DFT results

Ge₄SSe₂Te (P4/mmm) was studied in revTPSS, where its average volume per atom equals 22.6 Å³ per atom. RbYIn2Br6 (R3) was studied in DFT-PBEsol, where its average volume per atom equals 38.1 Å³ per atom. Within DFT-HSE06, Hf6O (P-31m) is found to have an average volume per atom of 19.7 Å³ per atom. Within SOGGA, As₄In₅Sb (I4̄m2) (+1.6% uniaxial strain parallel to [001]) is found to have an average volume per atom of 29.3 Å³ per atom. AsCa₄Cu₄Sb₃ (I4mm) was studied in DFT-PBEsol, where its average volume per atom equals 21.4 Å³ per atom. Fe₂IrRuSn₄Sr₂ (C222) was studied in DFT-r2SCAN (remark: doubtful), where its average volume per atom equals 22.6 Å³ per atom. In experiments on unstrained Nb (Im-3m), the volume is 17.98 Å³/atom (diffraction). omega-phase columbium (+3% uniaxial strain parallel to [11̄00]) was studied in WC, where its average volume per atom equals 18.1 Å³ per atom. MgCu2In (P4/mmm) was studied in PET-OMat-S (machine-learned potential), where its average volume per atom equals 16.2 Å³ per atom. Rb2TaNbO6 (R3m) was studied in DFT-r2SCAN, where its average volume per atom equals 13.5 Å³ per atom. GeMg₄Mn₄Si₃ (I4mm) (+1.5% uniaxial strain parallel to [110]) was studied in DFT-r2SCAN (remark: not the ground state; doubtful: the cells may be in different spin or electronic states, so their differences needn't come from the stated change), where its average volume per atom equals 16.6 Å³ per atom. C₂Sc₂W (C2/c) was studied in N12, where its average volume per atom equals 13.4 Å³ per atom. Within PET-MAD-S 1.6 (machine-learned potential), GeNbY (P4/nmm) is found to have an average volume per atom of 21.4 Å³ per atom. Within DFT-r2SCAN, BaCaAu2Ag2 (P-3m1) is found to have an average volume per atom of 25.7 Å³ per atom. As₂BaMoRu (I4̄m2) was studied in SevenNet-0 (machine-learned potential), where its average volume per atom equals 22.2 Å³ per atom. W2SiC (Imm2) was studied in r2SCAN+SOC, where its average volume per atom equals 12.8 Å³ per atom. Within optB88-vdW, Hg₂Pb₂STe₃ (R3m) is found to have an average volume per atom of 39.3 Å³ per atom. Within B1WC, Lu₂O₆TiZn (R3̄) is found to have an average volume per atom of 11.4 Å³ per atom. Within MACE-MPA-0 (machine-learned potential), MoTaW₆ (P4/mmm) is found to have an average volume per atom of 16.2 Å³ per atom. Within MACE-MPA-0 (machine-learned potential), W3MoRu2 (P4/mmm) is found to have an average volume per atom of 15.3 Å³ per atom. Within DFT-HSE06, Cu₂S₂SeSi (Imm2) is found to have an average volume per atom of 18.9 Å³ per atom. In the lab, Ag3In (Pm-3m) shows a volume of 17.79 Å³/atom (diffraction). Within PET-MAD-S 1.6 (machine-learned potential), Ag₃In (P6₃/mmc) is found to have an average volume per atom of 18.3 Å³ per atom. BiBr₆Li₂Na (R3̄) (biaxially strained by +0.75% in the (0001) plane) was studied in PET-MAD-S 1.6+D3(BJ) (machine-learned potential), where its average volume per atom equals 28.3 Å³ per atom. Within DFT-PBEsol, Ca₂O₃Ta (C2/m) is found to have an average volume per atom of 12.0 Å³ per atom. Within DFT-PBEsol, AlAsGaSb (P3m1) is found to have an average volume per atom of 25.6 Å³ per atom.